Formula	Space group	System	Method	Result	experimental value
V3Ga	P6_3/mmc	-	HISS	volume 13.4 Å3/atom	-
Pb3GeO	Pm-3m	-	PBEsol	formation enthalpy -0.21 eV atom⁻¹	-
W4Se5Te3	Cm	-	LDA	calculated VBM–CBM gap 0.85 eV	-
C8H10ClN3O	P-1	-	BEEF-vdW	volume 11.2 Å3/atom	volume = 10.06 Å³/atom (150 K, diffraction)
CaC4O4	I4_1/amd	-	r2SCAN	formation enthalpy -1.28 eV atom⁻¹	-
MoFe2B4	Immm	under biaxial strain of -2% in the (001) plane	r2SCAN	net magnetic moment μ 0.33 μ_B/atom	-
Sr3MnN3	P6_3/m	spin polarization neglected	PBEsol	electronic DOS in a window of about ±0.4 eV centered on the Fermi energy 0.701 states/eV per atom; ΔE vs. FM start 115.9 meV per Mn atom	-
Bi2CN2O2	P-3m1	+2.4% biaxial strain in the (10-10) plane, other dimensions held	PBEsol	calculated lowest direct bandgap 2.177 eV	-